Simulation summary

1. niobium nitride (#109), +2.4% biaxial strain in the (001) plane: GGA-PBEsol cell volume per atom 11.0 Å3/atom; vs expt.: unstrained NbN (Fm-3m): volume 10.52 Å³/atom (diffraction)
2. CLaRh₂Si₂ (#139): GGA-PBEsol wavenumber of the lowest-lying optical phonon at the Brillouin zone centre (negative if imaginary) 99.44 cm-1
3. Ba₃MgO (#221), +1% biaxial strain in the (001) plane: SCAN cell volume per atom 34.8 Å3/atom
4. MnP₂V₃ (#107): r²SCAN (remark: without LO-TO splitting) ω_max(Γ) 423 cm-1
5. AuCl₂CsIRb₃ (#6): HSE (remark: doubtful) hole eff. mass (directional harmonic avg.) 2.004 m₀
6. MgPb₅SSe₅ (#10), +1.5% biaxial strain in the (001) plane: GGA-PBEsol wavenumber of the lowest-lying optical phonon at the Brillouin zone centre (negative if imaginary) 29.41 cm-1
7. barium cadmium tantalate (#164): GGA-PBEsol (remark: without LO-TO splitting) ω_max(Γ) 825 cm-1
8. PPdSc (#216), on the lattice of ScPdAs: r²SCAN0 calculated E_gap 1.58 eV
9. zinc-blende beryllium selenide: GFN1-xTB (tight binding) cell volume per atom 17.0 Å3/atom
10. MgZnO2 (R3m), at 4 GPa: HSE06+BSE refractive index at λ = 589 nm from the Bethe–Salpeter equation 1.992
11. ordered Ti₀.₂₅Zr₀.₇₅ (#221): GGA-PBEsol cell volume per atom 20.9 Å3/atom
12. AlV₂ (#139): PET-MAD-S 1.6 (machine-learned potential) cell volume per atom 14.1 Å3/atom
13. Ga2S2Se (Imm2): PBEsol on HSE06 bands + spin-orbit coupling electron mobility averaged over all directions at 300 K 301.2 cm² V⁻¹ s⁻¹, direction-averaged hole drift mobility at 300 K 19.92 cm² V⁻¹ s⁻¹
14. CuPSSi (#160): r²SCAN C13 54.48 GPa, C33 173.5 GPa, C44 46.08 GPa, VRH Poisson's ratio 0.287, speed of sound (longitudinal, polycrystalline) 6.835 km s⁻¹, transverse sound velocity v_t of the polycrystalline aggregate 3.733 km s⁻¹
15. AgAlTa (#74): EAM (force field) (remark: without LO-TO splitting) ω_max(Γ) 417 cm-1
16. Pd₄TaV₅ (#65): r²SCAN+SOC calculated E_gap 0.00 eV
17. ordered Ti₂Ge₀.₅Si₀.₅ (#97): PET-OMat-S (machine-learned potential) C44 112.8 GPa, VRH Poisson's ratio 0.221, speed of sound (longitudinal, polycrystalline) 7.115 km s⁻¹, transverse sound velocity v_t of the polycrystalline aggregate 4.258 km s⁻¹, Debye temperature from elastic constants 556.6 K
18. N₂SnTi₃ (#194): GGA-PBEsol wavenumber of the lowest-lying optical phonon at the Brillouin zone centre (negative if imaginary) 62.93 cm-1, phonon-limited basal-plane resistivity at 300 K 48.98 μΩ·cm, c-axis ρ_e-ph at 300 K 58.40 μΩ·cm, λ_ep 0.881, 300 K electron mean free path 2.729 nm
19. ordered Sr₀.₇₅Ca₀.₂₅H₂ (#139): SevenNet-0 (machine-learned potential) cell volume per atom 15.7 Å3/atom
20. As₂C₂TaTi₃ (#156): GGA-PBEsol heat of formation -0.93 eV/atom
21. AlAs₇Ga₆ (#119): HSE calculated lowest direct band-gap energy E_dir 1.522 eV
22. AuLaO₂ (#194): rSCAN calculated lowest direct band-gap energy E_dir 0.967 eV
23. BCTi₂ (#38): HSE heat of formation -0.82 eV/atom
24. AuCs₄P₂Rb (#166): r²SCAN electron effective mass 0.51 m₀
25. NbRh₃ (#221), +3% biaxial strain in the (110) plane: r²SCAN+rVV10 density of states within about 0.2 eV of the Fermi energy 0.572 states/eV per atom, Fermi-surface average of v_F 5.132 10⁵ m/s
26. FeH₂Ti₂ (#139): HSE wavenumber of the lowest-lying optical phonon at the Brillouin zone centre (negative if imaginary) 194.8 cm-1
27. F₂O₆P₂Te (#147): rVV10 cell volume per atom 14.6 Å3/atom
28. Ba2CaAl (P4/mmm): r²SCAN cell volume per atom 44.8 Å3/atom
29. hexagonal diamond Si (P63/mmc): GW (G0W0@r²SCAN) calculated E_gap 1.04 eV; vs expt.: band gap 1.2 eV (4-layer polytype, optical transmission)
30. NiSiTi (#129): rMS-RPBEl heat of formation -0.77 eV/atom
31. ordered MgSi₀.₅Ge₀.₅O₃ (#12): PET-MAD-S 1.6 (machine-learned potential) transverse sound velocity v_t of the polycrystalline aggregate 4.575 km s⁻¹, Debye temperature from elastic constants 740.9 K
32. BrIOSr₂ (#12): GGA-PBEsol heat of formation -2.41 eV/atom